WZ InAs; HSE06 (remark: doubtful: the result may have an error that comes from the set-up or the analysis); calculated band gap: 0.5 eV; vs observed: InAs (wurtzite, P63mc): band gap = 0.44 eV (nanostructure, 300 K, polarized photocurrent spectroscopy)
monoclinic ZrO2 in P21/c, No. 14, biaxial ε∥ = -0.75%, (010) plane; HSE06@PBE; calculated smallest direct gap: 5.807 eV; vs observed: unstrained ZrO2 (monoclinic, P21/c): smallest direct gap = 5.3 eV (electron energy loss spectroscopy)
NbAlO4 in Pbcn, No. 60, biaxial ε∥ = +2.4%, (001) plane; r2SCAN; mean electron effective mass: 1.12 m_e
W3Nb2 in I4/mmm; PET-OMAD-S (machine-learned potential); elastic constant C44: 77.80 GPa; Poisson's ratio (Hill average): 0.338; longitudinal speed of sound in a polycrystal: 4.750 km/s; transverse speed of sound in a polycrystal: 2.348 km/s; elastic Debye temperature: 309.1 K
CaCdF4 in Cmmm, No. 65; HSE06@PBE; calculated smallest direct gap: 6.611 eV
NbTaS5 in P2/m, No. 10; rSCAN; calculated band gap: 0.0 eV
klockmannite CuSe in P63/mmc, No. 194, at p = 6 GPa; PBEsol; volume: 18 Å³/atom; vs observed: CuSe (P63/mmc) at ambient pressure: volume = 19.31 Å³/atom (diffraction)
LaPO4 in Cmcm, No. 63; SevenNet-0 (machine-learned potential); volume: 12 Å³/atom; vs observed: LaPO4 (P21/c): volume = 12.74 Å³/atom (diffraction)
AlCu in R-3m, No. 166; PBE; density: 5.440 g/cm³; mean distance to the nearest neighbour: 2.612 Å; lattice constant a: 2.784 Å; lattice constant c: 12.35 Å; mean distance from the Cu site to its 12 nearest neighbours: 2.698 Å; vs observed: AlCu (body-centered orthorhombic): density = 5.13 g/cm³
WZ InP; PBE0; calculated smallest direct gap: 1.951 eV; vs observed: InP (P63mc): band gap = 1.42 eV (nanostructure, 300 K, photoluminescence)
AgCo in P-6m2, No. 187; PW91; density of states within about 0.2 eV of the Fermi level: 0.983 states/eV per atom; mean Fermi velocity: 3.471 10⁵ m/s; spin polarisation near the Fermi level: -69.21 %; largest spin moment on one atom: 1.813 μB
Ti3CuAl2 in P2/m, +2.25% shear strain between [001] and [010]; EAM (force field); energy relative to the unstrained cell: 0.722 meV/atom; shear stress: 0.622 GPa